* MnS (space group I4̄m2, no. 119), +2% biaxial strain in the (001) plane, other dimensions held: PET-OMat-S (machine-learned potential) (remark: doubtful) E_strain 6.978 meV/atom, direction-averaged in-plane stress σ_ip (positive for tension) 2.401 GPa
* In₂Ga₂S₂TeSe (space group P3, no. 143): PBEsol+D3(BJ) (remark: doubtful: it includes the strain energy of another functional's geometry) relative energy vs. P31m ordering -0.030 meV/atom
* AgAlS2 (space group P3m1), +1% uniaxial strain along [1-100]: PBE+D3(BJ) average volume per atom 18 Å³ per atom [experiment: unstrained AgAlS2 (P3m1): volume = 18.14 Å³/atom (diffraction)]
* MgSiN₂ (space group P3m1, no. 156): r2SCAN+D3(BJ) average volume per atom 11 Å³ per atom